Computed values

orthorhombic Zr₂Zn₃Al₃ [Pmmm, #47] (+1.5% isotropic strain within the (100) plane) was studied in PBEsol, where its volume per atom equals 16.7 Å³/atom.

Within r2SCAN-L, tetragonal ZrPt₈ [I4/mmm, #139] is found to have a volume per atom of 16.1 Å³/atom.

rhombohedral InLaPd₂ [R-3m, #166] was studied in SCAN, where its volume per atom equals 22.2 Å³/atom. Experimentally, InLaPd2 (P63/mmc) has a volume of 21.84 Å³/atom (293 K, diffraction).

orthorhombic Au₂SnTe₃ [Cmc2₁, #36] was studied in PET-MAD-S 1.6 (machine-learned potential), where its volume per atom equals 32.7 Å³/atom.

monoclinic Sc₂TaC₂ [C2/c, #15] (-2% isotropic strain within the (001) plane) was studied in HISS+SOC, where its volume per atom equals 13.9 Å³/atom.

Within PBEsol, monoclinic In₅BP₆ [C2/m, #12] (pressurized to 20 GPa) is found to have a volume per atom of 16.0 Å³/atom.

Ge5SnS5Se [P3m1] (at 4.5 GPa) was studied in PBEsol, where its volume per atom equals 18.9 Å³/atom.

Within SevenNet-l3i5 (machine-learned potential), Nb2Si3C5 [I-4m2] is found to have a volume per atom of 12.0 Å³/atom.

Within r2SCAN, tetragonal HfMn₂Sb₂ [I4/mmm, #139] is found to have a volume per atom of 20.2 Å³/atom.

Within PBEsol, Pb4MgSe2Te3 [I4mm] is found to have a volume per atom of 30.1 Å³/atom.

Si3Bi4 [P-43m] (at 2 GPa) was studied in SCAN, where its volume per atom equals 29.8 Å³/atom.

Within PET-MAD-S 1.6 (machine-learned potential), half-Heusler YNiSb (+0.8% isotropic strain within the (001) plane) is found to have a volume per atom of 21.4 Å³/atom. In the lab, unstrained YNiSb (F-43m) shows a volume of 20.96 Å³/atom (diffraction).

Within TPSS, orthorhombic Y₂Ir₂Co [Immm, #71] (pressurized to 15 GPa) is found to have a volume per atom of 17.6 Å³/atom.

trigonal AlBN₂ [P3m1, #156] was studied in PET-MAD-S 1.6 (machine-learned potential), where its volume per atom equals 8.2 Å³/atom.

Within EAM (force field), monoclinic MoAu₄ [C2/m, #12] (+1% isotropic strain within the (010) plane) is found to have a volume per atom of 17.2 Å³/atom.

Within LAK, hexagonal La₂O₃ [P-3m1, #164] (-1% strain applied along the [11-20] axis) is found to have a volume per atom of 17.0 Å³/atom. In experiments on unstrained La2O3 (Ia-3), the volume is 18.62 Å³/atom (diffraction).

Within HSE06, cubic CaSiO₃ perovskite (-1.5% strain applied along the [001] axis) is found to have a volume per atom of 9.0 Å³/atom. Measurements on unstrained CaSiO3 (P-1) find a volume of 13.23 Å³/atom (diffraction).

monoclinic HfTi₃Co₂Au₂ [Cm, #8] (pressurized to 10 GPa) was studied in r2SCAN, where its volume per atom equals 14.9 Å³/atom.

Within HISS, monoclinic Pb₃BeSSe₃ [Cm, #8] is found to have a volume per atom of 27.6 Å³/atom.

Within r2SCAN, rhombohedral ordered Mg₀.₃₇₅Hg₀.₆₂₅S [R3m, #160] is found to have a volume per atom of 24.8 Å³/atom.

Within HISS, Cr2InC [R3m] is found to have a volume per atom of 11.9 Å³/atom.

Within PET-OMAD-S (machine-learned potential), tetragonal Ag₄Ge [P4/nbm, #125] is found to have a volume per atom of 17.6 Å³/atom.

rhombohedral SrZnO₂ [R-3m, #166] (+2% isotropic strain within the (10-10) plane) was studied in PBEsol, where its volume per atom equals 18.9 Å³/atom. Experimentally, unstrained SrZnO2 (Pnma) has a volume of 13.90 Å³/atom (diffraction).

pyrochlore Ca₂Ta₂O₇ was studied in vdW-DF2, where its volume per atom equals 13.7 Å³/atom. In experiments on it, the volume is 12.67 Å³/atom (diffraction).

Within MACE-MPA-0 (machine-learned potential), tetragonal YPd₅S [P4/mmm, #123] is found to have a volume per atom of 17.0 Å³/atom.

BaCu2Ga [R-3m] was studied in optB86b-vdW, where its volume per atom equals 22.2 Å³/atom.

Within r2SCAN, tetragonal FeNi₂Al₃ [P4/mmm, #123] is found to have a volume per atom of 11.6 Å³/atom.

Within PET-OMat-S (machine-learned potential), monoclinic CoAg₄Ni₃ [Pm, #6] is found to have a volume per atom of 14.4 Å³/atom.

Within vdW-DF3-opt2, orthorhombic Ti₃VSiC₂ [Cmcm, #63] is found to have a volume per atom of 12.1 Å³/atom.

monoclinic FeCo₂Pt₄Ni [P2/m, #10] (-1% isotropic strain within the (100) plane) was studied in PET-OMat-S (machine-learned potential), where its volume per atom equals 13.1 Å³/atom.

Within PBEsol, MgHfPtZn [F-43m] is found to have a volume per atom of 16.6 Å³/atom.

CaRhFeAsP [Imm2] was studied in mBEEF, where its volume per atom equals 16.7 Å³/atom.